Calculated properties

Task: estimate the r²SCAN result for ZnTa2O6 (C2/m, monoclinic).
Answer: calculated lowest direct bandgap 4.514 eV
In the lab, ZnTa2O6 (Pbcn) shows a band gap of 4.36 eV.

Task: estimate the B3LYP result for KNaMg2Bi2 (P4mm, tetragonal).
Answer: calculated lowest direct bandgap 1.087 eV

Task: estimate the evGW0@PBEsol result for GaSe (Pnnm).
Answer: calculated lowest direct bandgap 2.486 eV
Experimentally, GaSe (phase not stated) has a smallest direct gap of 2.13 eV (single crystal, 10 K, direct, at zone centre, n=1 exciton energy plus binding energy, excitonic reflection spectrum).

Q: What does LDA give for HgI (I4/mmm, tetragonal)?
A: The calculated lowest direct bandgap is 1.492 eV.

Q: What does HSE06 give for AlGeTe3 (P-31m)?
A: The calculated lowest direct bandgap is 1.775 eV.

Task: estimate the HSE06 result for MgCdSTe (P3m1, trigonal) (ε = +1% along [0001], all other strain components zero).
Answer: calculated lowest direct bandgap 1.509 eV, energy relative to the unstrained structure 0.715 meV per atom and longitudinal stress in uniaxial tension (+) or compression (−) 0.785 GPa

Task: estimate the r²SCAN result for Ga7P5As2 (R3m, rhombohedral).
Answer: calculated lowest direct bandgap 1.504 eV

Task: estimate the DD-RSH-CAM result for LiTiRhPb (F-43m, cubic).
Answer: calculated lowest direct bandgap 1.823 eV

Q: What does BLYP give for ZrRhP (F-43m)?
A: The calculated lowest direct bandgap is 1.500 eV.

Q: What does TASK give for HgO (P3221, trigonal)?
A: The calculated lowest direct bandgap is 1.837 eV.

Q: What does SCAN give for Sr2MgS3 (P-3m1, trigonal)?
A: The calculated lowest direct bandgap is 3.665 eV.

Task: estimate the HSE06 result for Ga2Te5 (I4/m, tetragonal) ((001) biaxial strain, ε∥ = +2.4%, ε⊥ = 0).
Answer: calculated lowest direct bandgap 1.849 eV
Experiment gives Ga2Te5 (I4/m) a smallest direct gap of 1.36 eV (film, optical absorption corrected for scattering).

Q: What does GW (G0W0 from r2SCAN) give for InHgF3 (Pm-3m, cubic)?
A: The calculated lowest direct bandgap is 5.239 eV.

Task: estimate the TPSSh result for BaHfV2O8 (P-3m1, trigonal) (+2% isotropic strain within the (10-10) plane).
Answer: calculated lowest direct bandgap 4.091 eV

Q: What does HSE06 give for HfTiGe2O8 (I-4) (at 2 GPa)?
A: The calculated lowest direct bandgap is 4.385 eV.

Task: estimate the GW (G0W0 from HSE06) result for NaHgSbTe4 (I-4).
Answer: calculated lowest direct bandgap 1.939 eV